Crystal & Space group & Case & Functional & Computed bandgap energy [eV] & observed \\
\hline
Ti2Ag & I4/mmm & (110) facet, 12.1 Å film & DFT (PBE) & 0.00 & - \\
simple cubic germanium & Pm-3m & (111) facet, 4.6 Å film & WC & 0.00 & - \\
Al2GeSiO7 & Cm & (010) facet, 7.8 Å film & HSE06@PBE & 4.74 & - \\
MgZnBrCl3 & - & nanosheet & DFT (PBEsol) & 4.09 & - \\
Hf2ZrS6 & C2/m & sheet, 2 layers & PBE0@PBE & 2.63 & - \\
GaSe (gallium selenide) & P-6m2 & - & HSE06@PBE & 1.52 & band gap 2.0 eV (300 K) \\
SnGeSeTe & P21/m & nanosheet, 1 layer & HSE06@PBE & 1.15 & - \\
VAsO5 (vanadyl arsenate) & Pmn21 & nanosheet, 2 layers & PBE+D3(BJ) & 1.34 & - \\
SiGeO4 & C2221 & - & LAK & 4.97 & - \\
Na2Te (sodium telluride) & - & (110) thin film, about 8 Å thick & HSE06@PBE & 2.57 & - \\
MgScAlO4 & R3m & - & r2SCAN+rVV10 & 5.19 & - \\
La2AlGaO6 & R-3 & - & DFT (PBEsol) & 4.25 & - \\